Calculated properties

monoclinic GaInO₃ by r2SCAN+rVV10 => calculated band gap 2.36 eV; vs measured: band gap = 3.3 eV (β-Ga2O3 type, approximate)
rock-salt GeSe in Fm-3m, start: HSE06 by GW (G₀W₀@HSE06) => calculated band gap 0.16 eV; vs measured: GeSe (orthorhombic distorted rocksalt, Pnma): band gap = 1.1 eV
Ga₂GeMgN₄ in I4̄2m, No. 121 by r2SCAN+rVV10 => calculated band gap 2.62 eV
HfCoNi intermetallic in Imma, No. 74 by r2SCAN => calculated band gap 0.00 eV
Ag₂CdS₃SiTe in Cm, No. 8 by HSE06 => calculated band gap 1.52 eV
magnesium cadmium sulfide (MgCd₄S₅) in I4̄, No. 82 by HSE06 => calculated band gap 2.59 eV
MnSTe₄Zn₄ in I4̄, No. 82 by HSE06 => calculated band gap 2.52 eV
manganese tungsten oxide (Mn₃WO₆) in R3̄, No. 148 by HSE06 => calculated band gap 2.68 eV
BrErMoO₄ in P1̄, No. 2 by an optimally tuned hybrid (remark: 4f levels left out) => calculated band gap 4.50 eV
perovskite barium tin oxide by HSE06 => calculated band gap 2.61 eV; vs measured: band gap = 3.1 eV (perovskite)
neodymium copper oxide (Nd₄Cu₂O₇) in C2/m, No. 12 by r2SCAN (remark: 4f levels left out) => calculated band gap 1.94 eV
CeGa₂Al₂ intermetallic in I4/mmm, No. 139 by r2SCAN => calculated band gap 0.00 eV; vs measured: band gap = 0 eV (a metal, no gap)
barium strontium zirconium oxide (BaSrZr₂O₆) in I4mm, No. 107 by HSE06 => calculated band gap 4.78 eV
praseodymium terbium scandium silicide (Pr₂Tb₂ScSi₄) in P2₁/c, No. 14 by r2SCAN (remark: 4f levels left out) => calculated band gap 0.00 eV
post-perovskite magnesium metagermanate, start: r²SCAN by GW (G₀W₀@r2SCAN) => calculated band gap 5.57 eV; vs measured: MgGeO3 (Pbca): optical gap = 5.68 eV (polycrystal, 295 K, diffuse reflectance)
Ca3Ga3N5 in P-1 by LDA => calculated band gap 1.99 eV
HfTi2O6 in Pbcn by HSE06 => calculated band gap 4.87 eV
Bi₇NbS₄₈Sb₂₄ in Cm, No. 8 by HSE06 => calculated band gap 0.00 eV
Br₄Cl₂K₂Tc in I4/mmm, No. 139 by HSE06 => calculated band gap 2.68 eV
bismuth scandium indium oxide (Bi₈ScIn₇O₂₄) in P1, No. 1 by r2SCANh => calculated band gap 4.17 eV
Lu₂MnS₄ thiospinel by r2SCAN => calculated band gap 1.96 eV
Ge₃NaP₃ in Pmc2₁, No. 26 by HSE06 => calculated band gap 1.80 eV; vs measured: optical gap = 2.06 eV (at an unstated temperature, by diffuse reflectance)
Ag₃BiCa₃F₁₈La₂ in P3, No. 143 by PBE0 => calculated band gap 6.29 eV
GeP₄SnZn₂ in I4̄, No. 82 by G0W0 with spin-orbit coupling => calculated band gap 1.91 eV
silver zinc gallium sulfide (AgZn₂GaS₄) in I4̄2m, No. 121, start: HSE06 by GW (G₀W₀@HSE06) => calculated band gap 3.24 eV
PSe₄Y in P1̄, No. 2 by HSE06 => calculated band gap 1.80 eV
Bi₄Cu₃LiO₃₂W₈ in P1̄, No. 2 by HSE06 => calculated band gap 2.65 eV
Ga₄GeSb₂Se in I4̄2m, No. 121 by HSE06 => calculated band gap 0.72 eV
barium tantalum oxide (BaTa₄O₁₁) in P6₃22, No. 182 by r2SCAN => calculated band gap 3.98 eV
NiZnGa intermetallic in P4₂/mmc, No. 131 by r2SCAN => calculated band gap 0.00 eV
Al4Sb3As in I-42m by r2SCAN+rVV10 => calculated band gap 1.36 eV
zinc titanium nitride (ZnTi₆N₄) in Cmcm, No. 63 by HSE06 => calculated band gap 0.00 eV